Crystal, Space group, Case, measured, Method, Remark, Result
ordered Ge0.5Si0.5O2, "F-43m, no. 216", -, -, HSE06, -, theoretical lowest direct bandgap 6.240 eV
MnP-type PtGe, Pnma, +2.25% shear strain between [001] and [010], -, PBE, -, N(E) within ~0.2 eV of E_F 0.248 states/eV per atom
ordered InP0.25As0.75, "I-42m, no. 121", -, -, PET-OMAD-S (machine-learned potential), -, stiffness matrix element C44 36.25 GPa; ν (Hill average) 0.291; empirically estimated Vickers hardness 4.058 GPa; polycrystalline longitudinal sound velocity 4.113 km s⁻¹; isotropic aggregate V_S 2.232 km s⁻¹; θ_D from elastic constants 245.6 K
ordered Cd0.75Zn0.25Te, "Cm, no. 8", "(001) biaxial strain, ε = -1.5%", -, HSE06@PBE, -, theoretical lowest direct bandgap 1.454 eV
TiNbSi4, "Pmma, no. 51", "(001) biaxial strain, ε = -4.5%", -, PBEsol, -, N(E) within ~0.4 eV of E_F 0.349 states/eV per atom; energy relative to the unstrained structure 76.90 meV per atom; average in-plane stress (tensile positive) -20.14 GPa
stannic oxide, "P6_222, no. 180", -, "SnO2 (tetragonal, P42/mnm): density = 6950 kg/m³ (293 K)", r2SCAN, -, volumetric mass density 3.651 g cm⁻³; average distance from each atom to its closest neighbor 1.928 angstrom; lattice parameter along the a axis 5.998 angstrom; unit-cell parameter c 6.600 angstrom; average Sn-site bond length (4 nearest neighbors) 1.928 angstrom
ordered Cd0.75Zn0.25O, "P-1, no. 2", ordered Cm structure, -, MACE-MPA-0 (machine-learned potential), -, cell volume per atom 12.7 Å^3/atom
ordered GaSe0.75S0.25, "P3m1, no. 156", -, -, PBE, -, theoretical lowest direct bandgap 0.992 eV
BaPbZrHfO6, "I-4, no. 82", -, -, PBEsol, -, cell volume per atom 14.2 Å^3/atom
W2SSeTe2, "P3m1, no. 156", under 1 GPa, -, GLLB-SC, -, theoretical band gap E_g 1.04 eV
Ba3Zr2HfO9, "P-3m1, no. 164", -, -, SevenNet-l3i5 (machine-learned potential), -, stiffness matrix element C44 99.09 GPa; ν (Hill average) 0.249; polycrystalline longitudinal sound velocity 6.405 km s⁻¹; isotropic aggregate V_S 3.703 km s⁻¹; θ_D from elastic constants 493.8 K
W2MoO9, "Cmmm, no. 65", -, -, r2SCAN, -, heat of formation -2.19 eV atom⁻¹
SrGa3, "Pm-3m, no. 221", -, -, PBE+D3(BJ), -, bulk modulus B 40 GPa
cadmium hafnate, "R3c, no. 161", -, -, r2SCAN, -, Hill shear modulus 80.16 GPa; E_VRH 210.5 GPa; stiffness matrix element C11 325.9 GPa; stiffness matrix element C12 159.5 GPa; stiffness matrix element C13 130.5 GPa
B3 titanium monocarbide, -, -, -, GW (G0W0@PBEsol), -, theoretical band gap E_g 0.91 eV
CoAl3, "Pm-3m, no. 221", [111] axis strained uniaxially by -1.2%, -, EAM (force field), -, cell volume per atom 14.3 Å^3/atom
Ga3AlN2As2, "P-4m2, no. 115", -, -, SevenNet-l3i5 (machine-learned potential), doubtful: it relaxed to a cell whose proportions differ from the given one's by over 8%, cell volume per atom 16.4 Å^3/atom
BiFe2AlO6, "R3, no. 146", "(0001) biaxial strain, ε = -2.4%", -, PBE, -, magnetization M 0.00 μB per atom
bismuth(III) sulfide, -, "two-dimensional structure, biaxial strain ε_∥ = -1%", -, PBEsol+D3(BJ), -, conduction band minimum below the vacuum level 4.29 eV
ordered GaP0.4As0.6, "Imm2, no. 44", -, "GaP0.4As0.6 (alloy, F-43m): band gap = 1.91 eV (300 K)", PBE0, -, theoretical band gap E_g 2.47 eV
Na3SI, "Pm-3m, no. 221", relaxed from the R32 structure, -, PBEsol, -, energy per atom referenced to the Pm-3m structure 0.00 meV per atom
InGaSe3, -, "sheet, +2% uniaxial strain in its plane, at right angles to a shortest lattice vector", -, PBEsol, -, theoretical lowest direct bandgap 0.380 eV
SnZnSeTe, Pm, -, -, PBEsol, doubtful: the gap is so narrow that the bands may be crossed or inverted, theoretical lowest direct bandgap 0.205 eV
Ga5AlP5As, Cm, +1% biaxial strain in the (001) plane, -, HSE06@PBE, -, theoretical lowest direct bandgap 1.673 eV